Simulation summary

LDA run on AgAlCl4 in C2/m, ultrathin sheet, 2 layers finished: conduction band minimum below the vacuum level = 3.8 eV
GGA-PBEsol run on AlSb, (11-20)-oriented film, about 11 Å thick finished: conduction band minimum below the vacuum level = 4.0 eV
LDA run on alpha-SnO in P4/nmm, ultrathin sheet, 4 layers finished: conduction band minimum below the vacuum level = 4.2 eV [expt.: SnO (P4/nmm): electron affinity = 3.8 eV (printed film about 4 nm thick, UPS)]
revPBE+D3(BJ) run on monoclinic Ga2O3(100) surface, 11.9 Å film finished: conduction band minimum below the vacuum level = 4.7 eV [expt.: electron affinity = 4 eV (single crystal, (100) face, photoemission spectroscopy)]
LAK run on Al2TeSe, sheet (remark: doubtful) finished: conduction band minimum below the vacuum level = 3.4 eV
GGA-PBEsol run on rhombohedral Al4C3(11-20) surface, 8.3 Å film finished: conduction band minimum below the vacuum level = 3.9 eV
GGA-PBEsol run on Ga2AlPAs2 in I-4m2, (100) surface, 5.9 Å film finished: conduction band minimum below the vacuum level = 5.0 eV
GGA-PBEsol run on GeSb2Te4, ultrathin sheet (remark: doubtful) finished: conduction band minimum below the vacuum level = 4.2 eV
r²SCAN+D3(BJ) run on TlGaAlP3(010) surface in Imm2, 4.0 Å film finished: conduction band minimum below the vacuum level = 3.9 eV
GGA-PBE run on w-BN in P63mc, (10-10) surface, 13.2 Å film finished: conduction band minimum below the vacuum level = 2.7 eV [expt.: BN (cubic, F-43m): electron affinity = -0.3 eV]
HSE06@PBE run on layered hexagonal AlN(10-10) surface, 14.3 Å film finished: conduction band minimum below the vacuum level = 2.6 eV [expt.: AlN (wurtzite, P63mc): electron affinity = 1.9 eV (298 K)]
PBE+D3(BJ) run on GaAl4Sb5 in Imm2, (100) surface, 6.5 Å film finished: conduction band minimum below the vacuum level = 4.6 eV
HSE06@PBE run on BiSbTe3 in Cm, ultrathin sheet, 2 layers finished: conduction band minimum below the vacuum level = 4.1 eV
r²SCAN+rVV10 run on SnSSe in C2/m, sheet, 1 layer finished: conduction band minimum below the vacuum level = 5.3 eV
GGA-PBE run on GaAl2As3(100) surface in Imm2, 6.0 Å film finished: conduction band minimum below the vacuum level = 5.0 eV
HSE06@PBE run on rutile SnO2(100) surface in P4_2/mnm, 11.9 Å film finished: conduction band minimum below the vacuum level = 6.4 eV [expt.: SnO2 (P42/mnm): electron affinity = 4.5 eV]